First-principles data

Compound & Space group & System & observed & Theory & Remark & Result \\
\hline
monoclinic InNbO₄ & - & - & - & r2SCAN meta-GGA & - & shortest interatomic distance 1.884 Å \\
beta-MoB2 & R-3m & (11-20) surface, 6.0 Å film & - & DFT-LDA & - & electron work function 5.23 eV \\
Si3Ge5 & P-43m & - & - & Tersoff (force field) & - & polycrystalline transverse sound velocity 3.647 km/s; Debye characteristic temperature from elastic data 431.5 K \\
Fe₆AlAsN₂ & I4̄2m & (100) surface plane, 5.2 Å film & - & DFT (PBE) & - & D(E) averaged from about 0.2 eV below to about 0.2 eV above EF 0.975 states/eV per atom; spin polarisation in the vicinity of the Fermi level -54.52 %; max. atomic spin moment ms 1.972 Bohr magnetons \\
Ta₂NbN₃ & P6̄ & - & - & PET-OMat-S (machine-learned potential) & - & elastic stiffness constant C44 188.9 GPa \\
BiSb₃Se₃Te₃ & Cm & isolated sheet, 1 layer & - & r2SCAN meta-GGA & doubtful & electron affinity 4.65 eV \\
tetragonal SrTiO3 & I4/mcm & - & band gap = 3.2 eV (single crystal, 4.2 K, spectroscopic ellipsometry) & DFT (PBE) & - & calculated band gap Eg 2.01 eV \\
InScAl2O6 & P21/c & (001) surface, 10.3 Å film & - & DFT (PBE) & - & surface energy per unit area 0.95 J m⁻² \\
Ni2SiO4 & Fd-3m & Al substituting for Ni, 1 in 8 & - & vdW-DF-C09 & doubtful: it includes the strain energy of another functional's geometry & substitution energy -4.59 eV \\
Al₄Ga₂Te₃Se₃ & - & isolated sheet & - & HSE06 hybrid DFT & doubtful & electron affinity 3.35 eV \\
WSSe & P-3m1 & sheet, 2 layers & - & rev-vdW-DF2 & - & effective mass of electrons 0.59 mₑ \\
Fe₃Ni₂₀B₆ & Fm3̄m & Zn_Ni (3-fold site), 1 in 20 & - & DFT (PBE) & - & total magnetic moment per cell 11.96 Bohr magnetons; max. atomic spin moment ms 3.158 Bohr magnetons \\
Ge3Si3N8 & P-6 & neutral N interstitial, 28-atom cell & - & DFT-LDA & - & total magnetic moment per cell 1 Bohr magnetons; max. atomic spin moment ms 0.323 Bohr magnetons \\
PbSrHf₂O₆ & P4/mmm & - & - & r2SCAN meta-GGA & doubtful & hole effective mass (harmonic mean over directions) 1.495 mₑ \\
Si2N2O & Cmc21 & C substituting for N, 1 in 12 & - & DFT (PBE) & - & a-axis length 8.978 Å; b-axis lattice constant 5.578 Å; c 4.933 Å; mean distance between the dopant and its 3 nearest neighbours 1.818 Å; change in average atomic volume 1.463 % \\
ordered In₀.₄Ga₀.₆As & Imm2 & - & - & DFT (PBE) & - & cell volume per atom 26.1 Å³ per atom \\
ordered Hf₀.₆Zr₀.₄N & Immm & (010) surface plane, 9.0 Å film & - & DFT (PBEsol) & - & electron work function 2.20 eV \\
HfZrO4 & Pc & - & - & HSE06@PBE & - & calculated maximum gap around the Fermi energy 5.703 eV; calculated gap between the highest occupied and lowest unoccupied levels 5.703 eV \\
NiPt3Si4 & Pm & As substituting for Si (next to 1 Ni, 5 Pt and 2 Si), 12.5% As & - & r2SCAN meta-GGA & - & D(E) averaged from about 0.4 eV below to about 0.4 eV above EF 0.296 states/eV per atom \\
HfN & P6₃/mmc & under -3% of biaxial strain in the (0001) plane & - & rev-vdW-DF2 & - & D(E) averaged from about 0.4 eV below to about 0.4 eV above EF 0.278 states/eV per atom \\
NbC & F-43m & (110) surface, 6.8 Å film & bulk NbC (NaCl type, Fm-3m): band gap = 0 eV (a metal, no gap) & DFT-LDA & - & calculated band gap Eg 0.00 eV \\
LiRuGa2 & - & (110) film, about 11 Å thick, with In for the outermost Ga & - & DFT (PBEsol) & - & electron work function 4.29 eV \\
ZnTe & - & (110) surface plane, 6.6 Å film & ZnTe (cubic, F-43m): electron affinity = 3.53 eV (298 K) & DFT-LDA & - & electron affinity 3.67 eV \\
TiMoSi₂ & P2₁/m & (010) surface plane, 6.0 Å film & - & DFT (PBE) & - & D(E) averaged from about 0.2 eV below to about 0.2 eV above EF 0.785 states/eV per atom \\
Ti3S4 & P63/m & - & - & DFT (PBEsol) & - & D(E) averaged from about 0.4 eV below to about 0.4 eV above EF 0.459 states/eV per atom \\
Fe₂CoPt & Cmcm & (001) surface plane, 4.1 Å film & - & WC & - & D(E) averaged from about 0.2 eV below to about 0.2 eV above EF 0.793 states/eV per atom; spin polarisation in the vicinity of the Fermi level -51.72 %; max. atomic spin moment ms 3.131 Bohr magnetons \\
GeAsSe & Pnna & isolated sheet, 3 layers & - & PBEsol+D3(BJ) & doubtful & hole effective mass (harmonic mean over directions) 1.413 mₑ \\
MgZn4O5 & Cm & - & - & DFT (PBEsol) & - & hole effective mass (harmonic mean over directions) 0.560 mₑ \\
YAl2InN4 & P2/m & - & - & DFT (PBEsol) & - & calculated band gap Eg 1.39 eV \\
Zr₂CS MAX phase & - & (112̄0) surface plane, 5.1 Å film & - & r²SCAN+rVV10 & - & D(E) averaged from about 0.2 eV below to about 0.2 eV above EF 0.404 states/eV per atom \\
Th₅Bi₃ & P6₃/mcm & La_Th (8-fold site), 1 in 20 & - & DFT (PBEsol) & - & substitution energy -0.49 eV \\
Ga₃Al₃As₅Sb & P3m1 & Se_As (site 3 of 5), 1 in 15 & - & DFT (PBE) & doubtful & total magnetic moment per cell 0.293 Bohr magnetons; max. atomic spin moment ms 0.021 Bohr magnetons \\